{"compound": "zircon-type NdVO4", "method": "revTPSS", "formation energy [eV per atom]": -2.98}
{"compound": "NH4Cl phase III", "method": "revPBE+D3", "elastic constant C33 [GPa]": 48.6, "elastic constant C44 [GPa]": 16.0, "elastic constant C66 [GPa]": 16.0}
{"compound": "orthoferrosilite (FeSiO3)", "method": "MS2", "formation energy [eV per atom]": -2.11, "experimental value": "formation enthalpy = -1195.2 kJ/mol (ferrosilite, 298.15 K)"}
{"compound": "zircon-type HoPO4", "method": "SCAN, Reuss's bound, as under hydrostatic pressure", "bulk modulus [GPa]": 146, "experimental value": "bulk modulus = 152 GPa (zircon, single crystal, 300 K, high-pressure single-crystal XRD)"}